{"compound": "NiZn5O6", "space_group": "P3m1, no. 156", "system": "(0001) plane strained biaxially by -1%", "method": "PBEsol", "cell parameter a [Å]": 3.193, "unit-cell parameter c [Å]": 15.79, "ρ [g/cm^3]": 5.737, "mean distance to the closest neighbouring atom [Å]": 1.957, "shortest center-to-vertex distance in the Zn coordination polyhedron [Å]": 1.959, "longest Zn–X distance (X = first-shell neighbor) [Å]": 1.981}
{"compound": "RhPtNi3Al10", "space_group": "Pm", "method": "PBEsol", "formation energy per atom [eV/atom]": -0.50}
{"compound": "CaCd2ZnO4", "space_group": "P1, no. 1", "method": "mBJ", "remark": "doubtful", "harmonic average of the effective mass of holes over crystal directions [m_0]": 1.275}
{"compound": "ordered TiS0.5Se1.5", "space_group": "P-3m1, no. 164", "system": "ordered, space group P-3m1, 12% unlike pairs", "method": "r2SCAN+rVV10", "remark": "doubtful: it includes the strain energy of another functional's geometry", "energy relative to the P3m1 ordering [meV/atom]": -0.286}
{"compound": "YTlOSe", "space_group": "Pmm2", "system": "+0.8% biaxial strain in the (010) plane", "method": "PBEsol", "calculated lowest direct bandgap [eV]": 1.288}
{"compound": "aluminium nitride (AlN)", "space_group": "P6_3/mmc, no. 194", "method": "rev-vdW-DF2", "remark": "without LO-TO splitting", "ω_max(Γ) [1/cm]": 864, "observed": "AlN (F-43m): highest zone-centre phonon 646 cm⁻¹ (film, infrared spectroscopic ellipsometry)"}
{"compound": "ordered Ge0.75Si0.25", "space_group": "P3m1, no. 156", "system": "(0001) plane strained biaxially by +2.4%", "method": "GFN1-xTB (tight binding)", "remark": "without LO-TO splitting", "ω_max(Γ) [1/cm]": 306}
{"compound": "SnZnO2", "space_group": "P4mm, no. 99", "system": "under 0.5 GPa", "method": "LDA", "average DOS within approximately ±0.4 eV of the Fermi level [states/eV per atom]": 0.123}
{"compound": "ordered Sn0.125Si0.375Ge0.5", "space_group": "I-42m, no. 121", "method": "HSE06@PBE", "calculated energy gap [eV]": 0.94}
{"compound": "HfMn2", "space_group": "P6_3/mmc, no. 194", "method": "LAK", "average DOS within approximately ±0.4 eV of the Fermi level [states/eV per atom]": 1.102}
{"compound": "ordered Hf0.25Ti0.75", "space_group": "P4/mmm, no. 123", "system": "+6.75% [110]/[001] shear strain", "method": "PET-OMAD-S (machine-learned potential)", "lowest optical-branch frequency at the BZ center (negative for an imaginary mode) [1/cm]": 90.38}
{"compound": "CdMg3O4", "space_group": "Cm", "method": "revPBE", "calculated energy gap [eV]": 1.88}
{"compound": "Al4PAs2Sb", "space_group": "R3m, no. 160", "system": "+1% [0001] uniaxial strain", "method": "PBEsol", "remark": "without LO-TO splitting", "ω_max(Γ) [1/cm]": 416}
{"compound": "LuVS4", "space_group": "I4_1/amd, no. 141", "method": "PBEsol", "harmonic average of the effective mass of holes over crystal directions [m_0]": 0.999}
{"compound": "manganese monoarsenide (MnAs)", "space_group": "P6_3/mmc, no. 194", "method": "r2SCAN", "average DOS within approximately ±0.2 eV of the Fermi level [states/eV per atom]": 0.468, "Fermi velocity averaged over the Fermi surface [10⁵ m/s]": 4.591, "spin polarization P close to the Fermi level [%]": -7.32, "maximum local spin moment [μB]": 3.129, "observed": "ordered moment 2.7 μB (powder, for Mn, 293 K, form factor extrapolated to H = 0, neutron diffraction)"}
{"compound": "lead difluoride (PbF2)", "space_group": "P2_12_12_1, no. 19", "system": "+2.25% [100]/[010] shear strain", "method": "PBEsol", "mean distance to the closest neighbouring atom [Å]": 2.311, "shortest center-to-vertex distance in the Pb coordination polyhedron [Å]": 2.303, "longest Pb–X distance (X = first-shell neighbor) [Å]": 2.694}